When AgCo2Al3 (space group P2/m) is calculated with PET-OMat-S (machine-learned potential), the softest optical mode frequency at q = 0 (negative if unstable) is 97.38 cm⁻¹.
When ordered Ga0.5Al0.5As (space group P3m1) (at 0.5 GPa) is calculated with PBE+D4, the average electron effective mass is 0.06 m_e.
We ran DFT (LDA) on HfO2 (space group Pca21) and found that its calculated bandgap is 4.18 eV. Experiment gives HfO2 (amorphous) a band gap of 5.7 eV (electron energy loss spectroscopy).
We ran GFN1-xTB (tight binding) on ordered Si0.5Ge0.5 (space group P3m1) (+1% uniaxial deformation along [0001]) and found that its softest optical mode frequency at q = 0 (negative if unstable) is 55.99 cm⁻¹.
When ordered Zr0.5Ti0.5Si (space group Pmmm) is calculated with DFT-PBEsol, the average volume per atom is 15.8 A^3/atom.
We ran DFT-r2SCAN on Ir7Pt (space group Cmmm) and found that its average volume per atom is 14.4 A^3/atom.
When AgFeO2 (space group R-3m) (+3% uniaxial deformation along [1-100]) is calculated with DFT-PBE, the magnetization M is 0.26 μ_B/atom.
We ran DFT-PBEsol on La2TiInO6 (space group R-3) and found that its highest spin moment of any atom is 0.677 Bohr magnetons.
We ran DFT-PBE on S (space group Cmmm) and found that its density is 3.107 g/cm3, its mean distance to the closest neighbouring atom is 2.576 Å, its lattice constant a is 3.638 Å, its b is 3.657 Å, its unit-cell edge length c is 2.576 Å and its average S-site bond length (6 nearest neighbors) is 2.578 Å. Experiment gives S (phase not stated) a density of 2 g/cm³ (293 K, roll sulfur).
We ran DFT-PBE on ScTaS2 (space group P-3m1) and found that its electronic DOS in a window of about ±0.2 eV centered on the Fermi energy is 0.309 states/eV per atom, its mean carrier speed at the Fermi energy is 3.175 10⁵ m/s, its Hill-averaged shear modulus GH is 84.74 GPa, its modulus of elasticity (Hill average) is 212.0 GPa, its elastic stiffness constant C11 is 205.9 GPa and its elastic stiffness constant C12 is 101.4 GPa.
We ran AM05 on AuNiSeTe (space group R3m) (at 12 GPa) and found that its average volume per atom is 17.1 A^3/atom.
We ran DFT-PBEsol on Fe5Rh4Cu (space group P4/m) and found that its calculated bandgap is 0.00 eV.
When ScInSi2O7 (space group C2/c) is calculated with DFT-PBEsol, the average electron effective mass is 0.46 m_e.
We ran DFT-PBE on NbCo2Ga (space group P4/mmm) and found that its electronic DOS in a window of about ±0.2 eV centered on the Fermi energy is 0.737 states/eV per atom and its mean carrier speed at the Fermi energy is 3.807 10⁵ m/s.
When TiNi2Al3 (space group P-3m1) is calculated with DFT-PBEsol (remark: doubtful: it includes the strain energy of another functional's geometry), the formation energy per atom is -0.30 eV atom⁻¹.
We ran DFT-r2SCAN on W3Re (space group Immm) and found that its softest optical mode frequency at q = 0 (negative if unstable) is 97.24 cm⁻¹.
When Pb3WO5BrCl (space group Cmcm) (-3% equibiaxial strain in (010)) is calculated with DFT-r2SCAN, the lattice constant a is 5.481 Å, the b is 13.92 Å, the unit-cell edge length c is 10.86 Å, the density is 8.024 g/cm3, the mean distance to the closest neighbouring atom is 2.228 Å and the d_min(Br–first shell) is 3.065 Å.
When In2GaAlS6 (space group P-6m2) is calculated with SevenNet-0 (machine-learned potential) (remark: without LO-TO splitting), the top zone-centre optical mode is 384 cm⁻¹.
We ran GFN1-xTB (tight binding) on GeSi2 (space group P-3m1) (+2.4% equibiaxial strain in (0001)) and found that its softest optical mode frequency at q = 0 (negative if unstable) is 62.27 cm⁻¹.
We ran MACE-MPA-0 (machine-learned potential) on PtBi (space group Pm-3m) and found that its average volume per atom is 21.8 A^3/atom. In the lab, PtBi (P63/mmc) shows a volume of 22.13 Å³/atom (diffraction).
We ran DFT-PBE on Te (space group Pmma) and found that its electronic DOS in a window of about ±0.2 eV centered on the Fermi energy is 0.565 states/eV per atom and its ΔE (vs. C2/m phase) is 1.32 meV/atom.
We ran DFT-r2SCAN on Pb2HfSnO6 (space group Fm-3m) (at 4.5 GPa) and found that its hole eff. mass (directional harmonic avg.) is 0.550 m_e.
We ran DFT-PBEsol on AgAuSn (space group I4/mmm) (+3% uniaxial deformation along [110]) and found that its average strain perpendicular to the loading direction is -0.935 %.
When ordered In0.25Ga0.75Te0.5Se0.5 (space group P3m1) (-1.6% equibiaxial strain in (0001)) is calculated with PBE+D4, the average volume per atom is 27.6 A^3/atom.
When a nanosheet of Bi2SeTe2 is calculated with DFT-PBE (remark: doubtful), the electron affinity χ is 4.42 eV.
We ran DFT-PBE on Ge2N2O (space group Cmc21) (+1.5% biaxial strain in the (001) plane) and found that its E_strain is 3.391 meV/atom and its average in-plane normal stress (+ tensile, − compressive) is 2.888 GPa.
When 3C-SiC is calculated with DFT-PBEsol, the calculated min. direct gap is 4.459 eV. In the lab, it shows a smallest direct gap of 6.0 eV (cubic, 300 K).
We ran DFT-PBEsol on ordered PbZr0.5Ti0.5O3 (space group P4mm) (-3% (001) biaxial strain, out-of-plane dimension fixed) and found that its hole eff. mass (directional harmonic avg.) is 0.446 m_e, its E_strain is 26.75 meV/atom and its average in-plane normal stress (+ tensile, − compressive) is -11.39 GPa.
We ran DFT-PBE on D023 HfAl3 (space group I4/mmm) (+1.5% equibiaxial strain in (100)) and found that its average volume per atom is 17.6 A^3/atom.
When Ba (space group I4/mmm) is calculated with PET-OMAD-S (machine-learned potential), the average volume per atom is 58.6 A^3/atom. Experimentally, Ba (Im-3m) has a volume of 63.44 Å³/atom (300 K, diffraction).
We ran DFT-PBE on ordered Sn0.1875Si0.3125Ge0.5 (space group Cm) (Cm ordering, 54% unlike pairs) and found that its density is 4.534 g/cm3, its mean distance to the closest neighbouring atom is 2.466 Å, its lattice constant a is 13.65 Å, its b is 4.116 Å, its unit-cell edge length c is 14.26 Å and its angle β between the conventional lattice vectors a and c is 99.92 deg.
We ran DFT-PBE on TiO2-II (space group Pbcn) (+1.5% (100) biaxial strain, out-of-plane dimension fixed) and found that its hole eff. mass (directional harmonic avg.) is 1.530 m_e, its E_strain is 5.853 meV/atom and its average in-plane normal stress (+ tensile, − compressive) is 6.232 GPa. As measured, unstrained TiO2 (anatase, I41/amd) has a hole mass of 0.8 m_e (298 K).